Computed values

PBEsol+SOC run on Sn (Fm-3m) finished: DOS within ~0.2 eV of EF = 0.528 states/eV per atom, average vF = 14.88 10⁵ m/s
PBE+D3(BJ) run on Ag1 In1 Sn1 (I4mm, No. 107) (remark: doubtful) finished: DOS within ~0.2 eV of EF = 0.457 states/eV per atom, average vF = 10.72 10⁵ m/s
GGA-PBEsol run on Fe2O3 (R-3c) finished: DOS within ~0.2 eV of EF = 0.794 states/eV per atom, spin polarisation in the vicinity of the Fermi level = -95.30 %, largest single-site spin moment (m_max) = 0.861 μB; vs experiment: Fe2O3 (α, corundum, R-3c): ordered moment 5 μB (for Fe)
GGA-PBE run on Ag1 Zr2 (I4/mmm, No. 139) finished: DOS within ~0.2 eV of EF = 0.629 states/eV per atom
GGA-PBEsol run on N5 Nb2 Ti3 (Immm, No. 71), (001) plane strained biaxially by +2% finished: DOS within ~0.2 eV of EF = 0.462 states/eV per atom, average of the two in-plane principal stresses (tension taken as positive) = 10.52 GPa
GGA-PBEsol run on Hg1 Y1 (Pm-3m, No. 221) finished: DOS within ~0.2 eV of EF = 1.028 states/eV per atom, average vF = 3.691 10⁵ m/s
optB86b-vdW run on C1 Ge1 Si1 Sn1 (Pmm2, No. 25) finished: DOS within ~0.2 eV of EF = 0.370 states/eV per atom, average vF = 7.169 10⁵ m/s
r²SCAN+D3(BJ) run on F6 Ge1 Hg1 (P4/mmm, No. 123) finished: DOS within ~0.2 eV of EF = 0.104 states/eV per atom
GGA-PBEsol run on C2 Ta1 Ti1 (R-3m, No. 166) finished: DOS within ~0.2 eV of EF = 0.285 states/eV per atom
r2SCAN meta-GGA run on SrHfZn2 (P4/mmm), +2% uniaxial strain along [001], other dimensions held finished: DOS within ~0.2 eV of EF = 0.468 states/eV per atom
SCAN run on Ta3WVC5 (Imm2) finished: DOS within ~0.2 eV of EF = 0.430 states/eV per atom
GGA-PBEsol run on Hf1 Mo2 Ti1 W2 (Imm2, No. 44), (001) plane strained biaxially by +2% finished: DOS within ~0.2 eV of EF = 0.503 states/eV per atom, strain-induced change in total energy = 11.64 meV atom⁻¹, average of the two in-plane principal stresses (tension taken as positive) = 5.444 GPa
LAK run on AuIn2 (P-3m1) finished: DOS within ~0.2 eV of EF = 0.329 states/eV per atom, average vF = 11.69 10⁵ m/s
GGA-PBE run on Au1 S1 Sb1 Se1 (Amm2, No. 38), 1 GPa finished: DOS within ~0.2 eV of EF = 0.236 states/eV per atom, average vF = 8.137 10⁵ m/s
r2SCAN meta-GGA run on AlB2-type CrB2 (P6/mmm, No. 191) finished: DOS within ~0.2 eV of EF = 0.366 states/eV per atom, average vF = 3.444 10⁵ m/s, spin polarisation in the vicinity of the Fermi level = 66.70 %, largest single-site spin moment (m_max) = 2.175 μB; vs experiment: ordered moment 0.5 μB (hexagonal C32 (AlB2-type), single crystal, for Cr, neutron scattering)
GGA-PBE run on Ge2 Pt1 (Pnnm, No. 58), +1% biaxial strain in (100), no Poisson relaxation finished: DOS within ~0.2 eV of EF = 0.381 states/eV per atom, strain-induced change in total energy = 2.584 meV atom⁻¹, average of the two in-plane principal stresses (tension taken as positive) = 2.284 GPa